Calculated properties

Compound; Space group; System; Theory; Result; observed
Sc4GaTe2Se; P2/m; neutral Ga-on-Sc antisite (next to 2 Ga, 1 Se and 3 Te), 32-atom cell; r2SCAN; "mean outward shift of the defect site's first shell of neighbours 0.059 Å; largest shift of a host atom 0.140 Å"; -
rhombohedral Zn4KP3; R-3m; -; CAM-B3LYP; "calculated widest gap near the Fermi level 3.807 eV; calculated gap between filled and empty levels 3.807 eV"; -
Zr4RuOs3Fe4Sn4; P-43m; -; r²SCAN+rVV10; energy of mixing from ZrRuFeSn and ZrOsFeSn in the P-43m structure -2.621 meV/atom; -
Ag2CuAl2; R-3m; (10-11) surface, 7.4 Å film; EAM (force field); surface energy 1.18 J/m2; -
GaAl2N3; Cc; (010) surface, 9.4 Å film; HSE06; calculated smallest direct gap 3.727 eV; GaAl2N3 (alloy, P63mc): band gap 4.87 eV (film, optical transmittance and reflectance)
FrSeO2F; P21/m; -; PBEsol; volume 23.9 Å³/atom; -
(001)-oriented orthorhombic In2Au8Ge surface; Immm; 17.7 Å thin film; r2SCAN; density of states within about 0.2 eV of the Fermi level 0.319 states/eV per atom; -
(110)-oriented cubic CaRa2SeO6 surface; Fm-3m; 11.7 Å thin film; r2SCAN; "mean distance to the nearest neighbour 2.064 Å; distance between the film's outermost nuclei 11.14 Å; shortest distance between two atoms 1.724 Å"; -
tetragonal BiSc4Te2Se; I4/mmm; -; LDA; density of states within about 0.4 eV of the Fermi level 0.676 states/eV per atom; -
tetragonal PbTl4Te3; I4/mcm; substitutional antimony impurity at the tellurium site (8-fold site), 1 out of 12; PET-OMat-S (machine-learned potential); substitution energy 1.14 eV; -
rhombohedral MoZr3HfC5; R3m; substitutional oxygen impurity at the carbon site (site 3 of 5), 1 out of 15; r2SCAN; "lattice constant a 3.269 Å; lattice constant c 39.76 Å; mean distance from the doped site to its 6 nearest neighbours 2.386 Å; change in volume per atom -0.428 %"; -
orthorhombic SnCa2O4; Pbam; substitutional boron impurity at the tin site, 1 out of 4; MGGAC; "net spin moment of the cell 1.001 μB; largest spin moment on one atom 0.460 μB"; -